{"compound": "tetragonal BeMgGe₂P₄", "space_group": "I4̄, No. 82", "system": "-2% (110) biaxial strain", "method": "HSE06", "calculated band gap [eV]": 1.67}
{"compound": "rhombohedral NbW₆ intermetallic", "space_group": "R3̄m, No. 166", "method": "PBEsol", "lowest optical phonon at the zone centre (negative if imaginary) [cm⁻¹]": 139.2, "resistivity from phonons at 300 K (in the basal plane) [μΩ cm]": 4.467, "resistivity from phonons at 300 K (along c) [μΩ cm]": 4.226, "electron-phonon coupling constant λ": 0.204, "electrons' mean free path at 300 K [nm]": 23.07}
{"compound": "cubic barium aluminum bismuth oxide Ba₂AlBiO₆", "space_group": "Fm3̄m, No. 225", "method": "AK13", "birefringence (extraordinary less ordinary index)": 0.000}
{"compound": "tetragonal mercury zinc telluride HgZnTe₂", "space_group": "I4̄2d, No. 122", "system": "at 4.5 GPa", "method": "HISS", "remark": "without LO-TO splitting", "highest zone-center phonon frequency [cm-1]": 213}
{"compound": "trigonal Zn₃HgSe₃Te", "space_group": "P3m1, No. 156", "method": "PET-MAD-S 1.6 (machine-learned potential)", "lowest optical phonon at the zone centre (negative if imaginary) [cm⁻¹]": 26.46, "mean lattice thermal conductivity at 300 K [W/(m K)]": 2.482, "lattice thermal conductivity across the c axis at 300 K [W/(m K)]": 3.118, "lattice thermal conductivity along the c axis at 300 K [W/(m K)]": 1.209, "mean lattice thermal conductivity at 300 K with a single isotope of each element [W/(m K)]": 2.548}
{"compound": "orthorhombic AgCNS", "system": "ε_biax = -3% in the (001) plane, all other strains zero", "method": "PBEsol", "energy relative to the unstrained cell [meV/atom]": 5.060, "mean in-plane stress, positive in tension [GPa]": -1.610}
{"compound": "Mg3Pd3In", "space_group": "R-3m", "method": "HISS", "density of states within about 0.2 eV of the Fermi level [states/eV per atom]": 0.281}
{"compound": "monoclinic TiTe₃ (titanium tritelluride)", "space_group": "P2₁/m, No. 11", "method": "rVV10", "lowest optical phonon at the zone centre (negative if imaginary) [cm⁻¹]": 27.25}
{"compound": "tetragonal hafnium titanium platinum phosphide HfTi₂Pt₄P₄", "space_group": "I4̄2m, No. 121", "method": "PBEsol", "remark": "doubtful", "static dielectric constant": 21.2}
{"compound": "LiScSe2", "space_group": "R-3m", "method": "PBEsol", "hole mass (harmonic mean over directions) [m_e]": 0.367, "shear modulus (Hill average) [GPa]": 33.14, "Young's modulus (Hill average) [GPa]": 81.53, "elastic constant C11 [GPa]": 112.6, "elastic constant C12 [GPa]": 28.89}
{"compound": "Sn4Te4SeS", "space_group": "P2/m", "method": "vdW-DF2", "remark": "doubtful: this method may have relaxed the cell to another structure than the given one", "bulk modulus [GPa]": 26}
{"compound": "ZrNbTi2Ge2", "space_group": "I4mm", "method": "HISS", "volume [Å³/atom]": 16.9}
{"compound": "hexagonal cadmium boride CdB₂", "space_group": "P6/mmm, No. 191", "method": "HSE06", "volume [Å³/atom]": 11.0}
{"compound": "tetragonal tantalum titanium vanadium nitride Ta₂TiVN₄", "space_group": "P4mm, No. 99", "method": "r2SCAN", "volume [Å³/atom]": 10.0}
{"compound": "rhombohedral cobalt tin fluoride CoSnF₆", "space_group": "R3̄, No. 148", "method": "PBEsol", "remark": "without LO-TO splitting", "highest zone-center phonon frequency [cm-1]": 548}
{"compound": "monoclinic Ga₂In₂AsSbP₂", "space_group": "Pm, No. 6", "system": "at 2 GPa", "method": "HSE06", "longest distance from Ga to its first shell of neighbours [Å]": 2.580, "change in volume [%]": -2.837}
{"compound": "orthorhombic YC₂ (yttrium dicarbide)", "space_group": "Fmmm, No. 69", "experimental value": "YC2 (I4/mmm): volume 13.95 Å³/atom (diffraction)", "method": "r2SCAN", "volume [Å³/atom]": 13.9}
{"compound": "trigonal BaMgPd₂Zn₂ intermetallic", "space_group": "P3̄m1, No. 164", "method": "PET-OMAD-S (machine-learned potential)", "formation energy [eV/atom]": -0.49}
{"compound": "tetragonal MoNb₂W₃ intermetallic", "space_group": "P4/mmm, No. 123", "method": "HSE06", "lowest optical phonon at the zone centre (negative if imaginary) [cm⁻¹]": 89.64}
{"compound": "tetragonal Mg₄LaAg intermetallic", "space_group": "P4/mmm, No. 123", "method": "WC", "remark": "doubtful", "density of states within about 0.2 eV of the Fermi level [states/eV per atom]": 0.587}
{"compound": "tetragonal copper zinc nitride Cu₆Zn₂N", "space_group": "P4/mmm, No. 123", "method": "r2SCAN", "formation energy [eV/atom]": 0.11}
{"compound": "trigonal Al₃P₂As", "space_group": "P3m1, No. 156", "system": "-0.75% axial strain in the [11̄00] direction", "method": "r2SCAN", "mean transverse strain [%]": 0.186}
{"compound": "tetragonal Ti₄Zn intermetallic", "space_group": "I4/mmm, No. 139", "system": "+1.2% (100) biaxial strain", "method": "AM05", "volume [Å³/atom]": 16.1}
{"compound": "tetragonal tin silicide SnSi₇", "space_group": "P4̄m2, No. 115", "system": "+0.5% (001) biaxial strain", "method": "GFN1-xTB (tight binding)", "volume [Å³/atom]": 23.2}